formula	space group	case	functional	result	experiment
GaAlBi2	P-4m2	-	GGA-PBE	lattice constant a 4.573 Å; lattice constant c 6.404 Å; density 6.382 g/cm³; mean distance to the nearest neighbour 2.790 Å	-
NbCoAl	Amm2	-0.5% uniaxial strain along [010]	GGA-PBEsol	lattice constant a 7.879 Å; lattice constant b 4.952 Å; lattice constant c 8.385 Å; density 7.261 g/cm³; mean distance to the nearest neighbour 2.483 Å; shortest distance from Nb to its first shell of neighbours 2.683 Å	-
Fe4CoPtNi4	Pm	(001) plane strained biaxially by +1.5%	GGA-PBE	lattice constant a 4.467 Å; lattice constant b 2.617 Å; lattice constant c 10.43 Å; density 9.789 g/cm³; mean distance to the nearest neighbour 2.521 Å; shortest distance from Ni to its first shell of neighbours 2.500 Å	-
Hf3TiC4	P4/mmm	-	GGA-PBEsol	lattice constant a 3.215 Å; lattice constant c 9.060 Å; density 11.20 g/cm³; mean distance to the nearest neighbour 2.222 Å	-
ErGa3	Pm-3m	at 10 GPa	GGA-PBEsol	lattice constant a 4.016 Å; density 9.652 g/cm³; mean distance to the nearest neighbour 2.840 Å; shortest distance from Ga to its first shell of neighbours 2.840 Å; longest distance from Ga to its first shell of neighbours 2.840 Å; change in volume -10.28 %	ErGa3 (Pm-3m) at ambient pressure: a = 4.211 Å (diffraction)
Ru2Cu3	R-3m	-	GGA-PBEsol	lattice constant a 2.626 Å; lattice constant c 31.29 Å; density 10.47 g/cm³; mean distance to the nearest neighbour 2.534 Å; shortest distance from Ru to its first shell of neighbours 2.569 Å; longest distance from Ru to its first shell of neighbours 2.652 Å	-
KLiTe	P4/nmm	-	GGA-PBE	lattice constant a 4.843 Å; lattice constant c 7.762 Å; density 3.167 g/cm³; mean distance to the nearest neighbour 3.099 Å; shortest distance from K to its first shell of neighbours 3.554 Å; longest distance from K to its first shell of neighbours 3.619 Å	a = 4.839 Å (Guinier X-ray powder diffraction)
InNO4	P3221	-2% uniaxial strain along [11-20]	GGA-PBE	lattice constant a 4.429 Å; lattice constant c 11.09 Å; density 5.165 g/cm³; mean distance to the nearest neighbour 1.519 Å; shortest distance from N to its first shell of neighbours 1.376 Å; longest distance from N to its first shell of neighbours 1.396 Å	-
thallium bismuth diselenide	R-3m	-	GGA-PBEsol	lattice constant a 4.237 Å; lattice constant c 22.08 Å; density 8.290 g/cm³; mean distance to the nearest neighbour 3.007 Å; shortest distance from Se to its first shell of neighbours 2.949 Å; longest distance from Se to its first shell of neighbours 3.180 Å	a = 4.25 Å (X-ray diffraction)
EuMnIn4	Pmma	-	PBE+U	lattice constant a 8.691 Å; lattice constant b 4.435 Å; lattice constant c 7.791 Å	-
ZnSnPAs	I212121	-	GGA-PBE	lattice constant a 5.800 Å; lattice constant b 5.830 Å; lattice constant c 11.70 Å; density 4.870 g/cm³; mean distance to the nearest neighbour 2.469 Å; shortest distance from Zn to its first shell of neighbours 2.405 Å	-
BaPt5	P6/mmm	(11-20) plane strained biaxially by +0.5%	GGA-PBEsol	lattice constant a 5.546 Å; lattice constant c 4.318 Å; density 16.15 g/cm³; mean distance to the nearest neighbour 2.768 Å; shortest distance from Ba to its first shell of neighbours 3.186 Å; longest distance from Ba to its first shell of neighbours 3.514 Å	unstrained BaPt5 (CaCu5 type, P6/mmm): a = 5.505, c = 4.337 Å (X-ray powder diffraction), density 16.21 g/cm³ (X-ray density, X-ray powder diffraction)
AlInGa4P4As2	Cm	-	GGA-PBEsol	lattice constant a 6.838 Å; lattice constant b 11.86 Å; lattice constant c 6.838 Å; density 4.415 g/cm³; mean distance to the nearest neighbour 2.386 Å; β of the conventional cell 109.7 °	-
In2PSb	P3m1	at 3 GPa	LDA	lattice constant a 4.246 Å; lattice constant c 7.044 Å; density 5.772 g/cm³; mean distance to the nearest neighbour 2.555 Å; shortest distance from P to its first shell of neighbours 2.491 Å; longest distance from P to its first shell of neighbours 2.553 Å	-
Gd2EuO3	Imm2	+3% uniaxial strain along [100]	GGA-PBE	lattice constant a 3.946 Å; lattice constant b 11.45 Å; lattice constant c 5.337 Å; density 7.087 g/cm³; mean distance to the nearest neighbour 2.310 Å; shortest distance from Gd to its first shell of neighbours 2.274 Å	-
Ag4Bi	Ccce	-	r²SCAN	lattice constant a 5.666 Å; lattice constant b 15.26 Å; lattice constant c 4.959 Å; density 9.923 g/cm³; mean distance to the nearest neighbour 2.846 Å; shortest distance from Ag to its first shell of neighbours 2.816 Å	-